Task: estimate the rSCAN result for BaSrMn2O6 (space group P-6m2, no. 187) (-2.4% uniaxial strain along [1-100]) (remark: not the ground state).
Answer: net magnetization 0.60 μ_B/atom

Q: What does DFT (PBE) give for NbNi12In3 (space group P4/mmm, no. 123)?
A: The net magnetization is 0.07 μ_B/atom.

Task: estimate the MS2 result for wurtzite GaP (space group P63mc, no. 186).
Answer: theoretical minimum direct band gap 1.778 eV
Measurements on GaP (P63mc) find a band gap of 2.19 eV (nanostructure, film, 10 K, photoluminescence excitation).

Task: estimate the DFT (PBE) result for Sc3YN (space group Pm-3m, no. 221).
Answer: formation energy per atom -0.52 eV per atom

Q: What does PBE+U give for CrAl3O6 (space group R3, no. 146)?
A: The lattice parameter a is 4.881 Å and the unit-cell edge length c is 13.28 Å.

Task: estimate the DFT (r2SCAN) result for PbSi3C2Ge2 (space group P3m1) (remark: doubtful: it includes the strain energy of another functional's geometry).
Answer: formation energy per atom 0.21 eV per atom

Task: estimate the DFT (PBEsol) result for Mg10InPb (space group P-62m, no. 189).
Answer: theoretical energy band gap 0.00 eV

Q: What does DFT (r2SCAN) give for Sc3CoC4 (space group Immm)?
A: The theoretical energy band gap is 0.00 eV.
Experiment gives it a band gap of 0 eV (a metal, no gap).

Q: What does DFT (PBEsol) give for BaSrZr2O6 (space group Amm2) (-3% biaxial strain in the (100) plane)?
A: The longest O bond length in the first coordination shell is 2.136 Å and the out-of-plane strain ε_⊥ for the (100) orientation is 1.563 %.

Q: What does DFT (LDA) give for MnCoPdNi (space group Pmmm) (-1% biaxial strain in the (100) plane)?
A: The electronic DOS in a window of about ±0.2 eV centered on the Fermi energy is 1.434 states/eV per atom, the average Fermi velocity is 2.177 10⁵ m/s, the DOS spin polarization near E_F is -10.75 % and the highest spin moment of any atom is 3.044 μ_B.

Task: estimate the DFT (PBE) result for CeNi4Si (space group Cmmm, no. 65) (-1.5% biaxial strain in the (001) plane).
Answer: lattice parameter a 5.003 Å, lattice constant b 8.034 Å, unit-cell edge length c 4.077 Å, density ρ 8.166 g/cm^3, mean nearest-neighbour distance 2.442 Å and shortest Ce nearest-neighbour distance 2.712 Å

Q: What does HSE06@PBE give for antifluorite Li2Te (at 2 GPa)?
A: The theoretical minimum direct band gap is 4.322 eV.